DFT results

formula; space group; case; method; remark; result; measured
gallium-II; I-43d, no. 220; +1.5% uniaxial strain parallel to [110]; DFT-PBE; doubtful; strain energy per atom 0.069 meV atom⁻¹; -
Fe3SnSi; R3m; +1% biaxial strain in the (0001) plane; DFT-PBE; -; cell volume per atom 15 Å3/atom; -
RuIr3Ni2; P3m1; -; PET-OMat-S (machine-learned potential); -; cell volume per atom 13 Å3/atom; -
ZnSc2S4 thiospinel; -; -; DFT-PBEsol; -; "theoretical density 3.346 g/cm³; mean nearest-neighbour (NN) spacing 2.396 Å; a-axis lattice constant 10.40 Å; average nearest-neighbor distance at the 6-coordinate Sc site 2.555 Å"; a = 10.491 Å (powder XRD)
Ni2GeO4F2; Pnma, no. 62; -; r²SCAN+rVV10; -; net spin moment 0.2 Bohr magnetons per atom; -
GeBiSbSe4; I-4m2, no. 119; at 8 GPa; PET-OMAD-S (machine-learned potential); -; cell volume per atom 23 Å3/atom; -
BaHgPb; C2/m, no. 12; -; DFT-r2SCAN; -; electronic DOS in a window of about ±0.2 eV centered on the Fermi energy 0.195 states/eV per atom; -
EuCo4Ni6Si2; P4/nmm, no. 129; -; PBE+U; -; net spin moment 0.0 Bohr magnetons per atom; -
ZrMoN2; P-3m1; -; PET-OMat-S (machine-learned potential); -; "elastic stiffness c44 183.3 GPa; Poisson's ratio (Hill) 0.261; polycrystalline longitudinal elastic wave velocity vl 7.552 km s⁻¹; S-wave velocity of the polycrystalline material 4.295 km s⁻¹; elastic Debye temperature θD 635.5 K"; -
titanium dioxide (TiO2); P3121, no. 152; -; GFN1-xTB (tight binding); -; "elastic stiffness c33 88.84 GPa; elastic stiffness c44 6.39 GPa; Poisson's ratio (Hill) 0.406; polycrystalline longitudinal elastic wave velocity vl 5.352 km s⁻¹; S-wave velocity of the polycrystalline material 2.130 km s⁻¹; elastic Debye temperature θD 279.3 K"; "TiO2 (phase not stated): Poisson's ratio 0.28 (polycrystal, 298 K); TiO2 (rutile, P42/mnm): longitudinal speed of sound 9.27 km/s (polycrystal), transverse speed of sound 5400 m/s (average value), Debye temperature 780.1 K (298 K, from elastic constants, Hill average of single-crystal elastic constants, ultrasonic pulse)"
NaMgF3; Pnma; +2.25% biaxial strain in the (001) plane; DFT-PBEsol; -; "strain energy per atom 4.894 meV atom⁻¹; mean in-plane stress (negative in compression) 2.986 GPa"; -
manganese phosphorus trisulfide (MnPS3); C2/m, no. 12; +2.25% uniaxial strain parallel to [010]; PBE0; -; calculated Eg (direct) 3.767 eV; unstrained MnPS3 (monoclinic, C2/m): optical gap 3.0 eV